compound & space group & case & theory & remark & result & lab value \\
\hline
CuAuAgIn & I$\bar{4}$m2 & - & AM05 & - & ΔH$_f$ -0.07 eV per atom & - \\
Ca$_2$Rh$_3$Mg & R$\bar{3}$m & - & HSE06 hybrid DFT & - & C33 161.5 GPa; C44 25.20 GPa; isotropic Poisson ratio (VRH) 0.333; longitudinal wave speed c$_L$ in a polycrystal 4.834 km/s; v$_t$ (polycrystal) 2.421 km/s; Debye temperature from elastic constants 305.8 K & - \\
Ga$_2$Al$_3$O$_8$ & C2/m & - & GGA-PBEsol & - & average volume per atom 9.8 Å³ per atom & - \\
CrFe4Cu & F-43m & - & PBEsol+DMFT & - & max. long-lived d moment (PM state) 3.856 μB; largest equal-time local magnetic moment of any d shell 4.045 μB & - \\
In2Al4N3As3 & P3m1 & - & GGA-PBEsol & - & incompressibility 93 GPa & - \\
Sc2O3 & R-3 & - & rigid-ion Morse (force field) & - & average volume per atom 12.4 Å³ per atom & Sc2O3 (Ia-3): volume = 11.96 Å³/atom (diffraction) \\
KClF$_6$ & R$\bar{3}$ & ε_[11$\bar{2}$0] = +0.75%, uniaxial & HSE06+BSE & - & lowest direct exciton binding energy 2.800 eV; lowest bright exciton energy 2.539 eV & - \\
CaAuAg & Imm2 & - & DFT-LDA & - & average volume per atom 21.2 Å³ per atom & - \\
PbCdBr$_2$I$_2$ & C2/m & +3.38% shear, axes [010] and [001] & r²SCAN+D3(BJ) & - & minimum optical phonon frequency ω$_{min}$ at the Γ point (imaginary modes negative) 32.56 cm⁻¹ & - \\
Sc$_2$PtPd & Fm$\bar{3}$m & - & HSE06 hybrid DFT & - & average volume per atom 17.8 Å³ per atom & - \\
InGaSTe & P$\bar{3}$m1 & -1.5% (0001) biaxial strain, out-of-plane dimension fixed & BEEF-vdW & - & minimum optical phonon frequency ω$_{min}$ at the Γ point (imaginary modes negative) 18.75 cm⁻¹ & - \\
Lu$_3$Zr$_2$N$_4$ & P$\bar{3}$m1 & - & HSE06 hybrid DFT & doubtful: it includes the strain energy of another functional's geometry & ΔH$_f$ -1.64 eV per atom & - \\
Sr$_2$ZrSnO$_6$ & Pm & - & SevenNet-0 (machine-learned potential) & - & average volume per atom 19.0 Å³ per atom & - \\
SnGeO$_4$ & I4$_1$md & - & AM05 & doubtful & average high-frequency dielectric constant 4.371; n$_∞$ (orientational average) 2.091 & - \\
WPtRh & I4mm & - & RPA@r²SCAN & - & ΔH$_f$ -0.24 eV per atom & - \\
SrPdP & P-6m2 & - & SevenNet-0 (machine-learned potential) & - & C44 15.36 GPa; isotropic Poisson ratio (VRH) 0.376; longitudinal wave speed c$_L$ in a polycrystal 4.212 km/s; v$_t$ (polycrystal) 1.877 km/s; Debye temperature from elastic constants 224.1 K & - \\
Pt$_4$Zn$_6$LiAu & I4/mmm & - & MACE-MPA-0 (machine-learned potential) & - & incompressibility 120 GPa & - \\
ScNb$_2$Mn$_3$ & P4/mmm & - & r²SCAN+SOC & doubtful: the cells may be in different spin or electronic states, so their differences needn't come from the stated change & net magnetization 0.56 μB/atom & - \\
Ti$_6$PtSn$_2$ & P$\bar{6}$2m & - & optB86b-vdW & - & ΔH$_f$ -0.45 eV per atom & - \\
Cs2La2SSe3 & P3m1 & - & vdW-DF-cx & - & ΔH$_f$ -2.02 eV per atom & - \\
Zr5TiN6 & P-6m2 & - & r2SCAN meta-GGA & - & mean density of states in a window of roughly ±0.4 eV centred on E$_F$ 0.286 states/eV per atom & - \\
Rh$_4$TiAl$_5$ & P4/mmm & - & PET-OMat-S (machine-learned potential) & - & minimum optical phonon frequency ω$_{min}$ at the Γ point (imaginary modes negative) 72.31 cm⁻¹ & - \\
Hf$_3$VN$_4$ & P$\bar{6}$m2 & - & DFT-LDA & - & average volume per atom 10.4 Å³ per atom & - \\
GaAl$_2$NP$_2$ & Cm & - & r2SCAN meta-GGA & - & orientationally averaged effective hole mass (harmonic average) 0.466 mₑ & - \\
SrTiPt$_2$Al & I$\bar{4}$m2 & - & MACE-MPA-0 (machine-learned potential) & - & incompressibility 83 GPa & - \\
V2Ta3 & R-3m & on the lattice of V2Mo3 & r²SCAN+D3(BJ)-ATM & - & mean density of states in a window of roughly ±0.2 eV centred on E$_F$ 1.215 states/eV per atom & - \\
L21 TiRu$_2$Al & - & - & r2SCAN meta-GGA & - & ρ(300 K) 23.7 μΩ cm & - \\
PbZnS$_2$ & Pmn2$_1$ & - & PET-OMAD-S (machine-learned potential) & - & average volume per atom 23.9 Å³ per atom & - \\
In$_2$AlAs$_3$ & Cm & - & HSE06 hybrid DFT & - & ΔH$_f$ -0.07 eV per atom & - \\
α-GeTe & R3m & -0.5% uniaxial strain along [1-100] & r2SCAN meta-GGA & - & average volume per atom 28.0 Å³ per atom & unstrained GeTe (Fm-3m): volume = 27.27 Å³/atom (diffraction) \\
Mo10AlSn & C2/m & - & HSE06 hybrid DFT & - & ΔH$_f$ 0.10 eV per atom & - \\
nickel(II) perrhenate (NiRe$_2$O$_8$) & P$\bar{3}$m1 & +3% (0001) biaxial strain, out-of-plane dimension fixed & mBJ & - & net magnetization 0.18 μB/atom & - \\